Computed values

Within GGA-PBEsol, tetragonal MgCr4 [I4/m] is found to have a D(E) averaged from about 0.2 eV below to about 0.2 eV above EF of 0.852 states/eV per atom, a VRH shear modulus G of 55.95 GPa, a Hill Young's modulus EH of 152.8 GPa, a C11 of 246.6 GPa, a C12 of 170.9 GPa and a C13 of 126.7 GPa.
Within r2SCAN+D3(BJ), monoclinic SbBiTeSe2 [Cm] (remark: without LO-TO splitting) is found to have a highest phonon wavenumber at q = 0 (without LO–TO splitting) of 186 cm-1. In the lab, SbBiTeSe2 (alloy, R-3m) shows a highest zone-centre phonon of 186.6 cm⁻¹ (5 K, Raman).